DFT results

PBEsol gives NbRuIrCo (Pmmm) (-1.6% biaxial strain in the (001) plane) a lowest optical phonon at the zone centre (negative if imaginary) of 151.9 cm⁻¹.
r²SCAN gives BaRhAl6 (P4/mmm, No. 123) a formation energy of -0.45 eV/atom.
HSE06 gives Zn2Cd3SSe4 (Imm2) (+1.5% biaxial strain in the (001) plane) a theoretical band gap of 1.77 eV.
PET-OMAD-S+D3(BJ) (machine-learned potential) gives Cs2SrF4 (I4/mmm, No. 139) (under biaxial strain of -1% in the (001) plane) an energy relative to the unstrained cell of 1.190 meV/atom and a mean in-plane stress, positive in tension of -0.868 GPa.
PBEsol predicts that InAl4N5 (Imm2, No. 44) has a shear modulus (Hill average) of 101.7 GPa, a Young's modulus (Hill average) of 257.8 GPa, a Poisson's ratio (Hill average) of 0.268, a Vickers hardness (empirical estimate) of 15.35 GPa and a longitudinal speed of sound in a polycrystal of 8.645 km/s.
optPBE-vdW gives ilmenite-type CoMnO3 a magnetic moment of 0.00 μB/atom. As measured, CoMnO3 (R-3) has a saturation moment per atom of 0.144 μB (ilmenite, extrapolated to 0 K and infinite field).
SevenNet-0 (machine-learned potential) predicts that La5YO9 (P31m, No. 157) has a bulk modulus of 106 GPa.
rev-vdW-DF2 gives NaZnTeH (R-3m, No. 166) a formation energy of -0.44 eV/atom.
EDIP (force field) gives 3C-silicon carbide (+1% equibiaxial strain in (111), other strain components zero) (remark: without LO-TO splitting) a highest zone-center phonon of 1089 cm-1. In experiments on unstrained SiC (3C (zinc blende), F-43m), the highest zone-centre phonon is 797.5 cm⁻¹ (292 K, FTIR reflectance).
PBEsol predicts that ScHfN2 (R-3m, No. 166) has a density of states within about 0.2 eV of the Fermi level of 0.224 states/eV per atom, a mean Fermi velocity of 8.712 10⁵ m/s, a shear modulus (Hill average) of 184.8 GPa, a Young's modulus (Hill average) of 443.0 GPa, an elastic constant C11 of 490.7 GPa and an elastic constant C12 of 116.8 GPa.
HSE06 predicts that Na3In2GaO6 (P-31m, No. 162) (under uniaxial strain of +2% in the [0001] direction) has a theoretical smallest direct gap of 3.725 eV.
TPSS predicts that Pt3In4 (Cmmm, No. 65) has a density of states within about 0.2 eV of the Fermi level of 0.263 states/eV per atom.
optB88-vdW gives Mg5Se2Te3 (I-4m2, No. 119) a theoretical smallest direct gap of 2.166 eV.
r²SCAN+D3(BJ) predicts that CsRbAu2H6 (I-4m2, No. 119) has a formation energy of -0.25 eV/atom.
r²SCAN+SOC predicts that Ti2Nb2SeS (Imma) has a density of states within about 0.4 eV of the Fermi level of 0.589 states/eV per atom.
PBEsol gives HgPb3Se3Te (R3m) a volume of 30.5 Å³/atom.